First-principles data

| Crystal | Symmetry | Case | Theory | Result | measured |
|---|---|---|---|---|---|
| orthorhombic ZrVNiB6 | Pmma | - | r2SCAN | net magnetic moment 0.0 μB per atom | - |
| monoclinic Lu3InO6 | P21/c | - | HSE06 | calculated least direct gap 5.35 eV; density 9.43 g/cm³ | - |
| Li2AgAl | F-43m | - | r2SCAN | shear modulus 30 GPa; Young's modulus 77 GPa | - |
| tetragonal Li9Zn9Pb2 | I-4 | - | r2SCAN | formation energy -0.2 eV per atom | - |
| tetragonal CaAu2O4 | I41/a | - | HSE06 | calculated least direct gap 3.36 eV | - |
| 2H-WS2 | P63/mmc | - | r2SCAN | density 7.19 g/cm³; energy above competing phases -907 meV/atom; cohesive energy 5.53 eV/atom | density 7.5 g/cm³ (hexagonal, 298 K), cohesive energy 5.78 eV per atom |
| rhombohedral Li2NbSe2Br | R-3m | - | HSE06+D3 | net magnetic moment 0.0 μB per atom | - |
| α-ZrPt | - | (001) surface plane | r2SCAN | surface energy 2.1 J/m² | - |
| rhombohedral InSb | R-3m | - | r2SCAN+rVV10 | formation energy -0.1 eV per atom | InSb (zincblende, F-43m): formation enthalpy -30.5 kJ/mol (300 K) |
| monoclinic SrCaSi2N4 | Pc | - | r2SCAN | volume 13 Å³ per atom | - |
| tetragonal Th2Ga | I4/mcm | - | r2SCAN | bulk modulus 73 GPa | - |
| monoclinic TlYZrS6 | C2/m | - | HSE06 | calculated least direct gap 2.06 eV | - |
| CsLiGeF6 | Imma | - | r2SCAN | density 4.07 g/cm³; energy above competing phases 118 meV/atom; cohesive energy 4.14 eV/atom | - |
| orthorhombic PbO | Ibam | - | r2SCAN+rVV10 | volume 19 Å³ per atom | PbO (P4/nmm): volume 19.67 Å³/atom (182 K, diffraction) |
| Tl2PbGeS4 | Cc | - | r2SCAN+rVV10 | mass that the first step takes up as O2 9.8 % | - |
| cubic ScMoTcRu | F-43m | - | r2SCAN | volume 15 Å³ per atom | - |
| Li2CuHfO4 | C2/m | - | r2SCAN | formation energy -2.4 eV per atom | - |
| orthorhombic RbBiCo2O6 | Cmcm | ISPIN = 1 | r2SCAN+rVV10 | shear modulus 30.1 GPa; Young's modulus 78.3 GPa | - |
| tetragonal CuMnVS4 | P-42c | - | r2SCAN | net magnetic moment 0.0 μB per atom | - |
| tetragonal Cs2AgPdCl5 | P4/mmm | - | HSE06 | calculated least direct gap 2.35 eV | - |
| orthorhombic TiInSn | Pbam | ISPIN = 1 | r2SCAN | volume 22 Å³ per atom | - |
| rhombohedral Fe3AlO6 | R3 | - | PBE | formation energy -1.7 eV per atom | - |
| orthorhombic ZrTi2Cr3Ge3 | Amm2 | - | r2SCAN | density 6.56 g/cm³; energy above competing phases 58 meV/atom; cohesive energy 4.59 eV/atom; states at Fermi level 0.41 per eV per atom | - |
| tetragonal TlAuO | I-4m2 | - | r2SCAN+rVV10 | net magnetic moment 0.0 μB per atom | - |
| FeAlBO4 | Pnma | - | r2SCAN+U | volume 9 Å³ per atom | - |
| CsSnF5 | C2/m | - | r2SCAN | net magnetic moment 0.0 μB per atom | - |
| FeTiO3 | R-3 | no spin | r2SCAN+U | volume 10 Å³ per atom | FeTiO3 (R-3): volume 10.53 Å³/atom (diffraction) |
| SrWO4 | Cmcm | - | PBE | net magnetic moment 0.0 μB per atom | - |
| orthorhombic NbVO4 | P212121 | - | r2SCAN | net magnetic moment 0.3 μB per atom | - |
| IrTeCl | Pmmn | - | r2SCAN+D4 | density 8.32 g/cm³; states at Fermi level 0.055 per eV per atom | - |
| tetragonal Tl2PtI2Cl4 | I4/mmm | - | r2SCAN+rVV10 | energy above competing phases 21 meV/atom | - |
| cubic MnO2 | Fd-3m | - | PBE | density 4.36 g/cm³; energy above competing phases 49 meV/atom; cohesive energy 5.01 eV/atom | MnO2 (pyrolusite, P42/mnm): density 5.026 g/cm³ (given as specific gravity); MnO2 (tetragonal, P42/mnm): cohesive energy 4.4716 eV per atom (0 K) |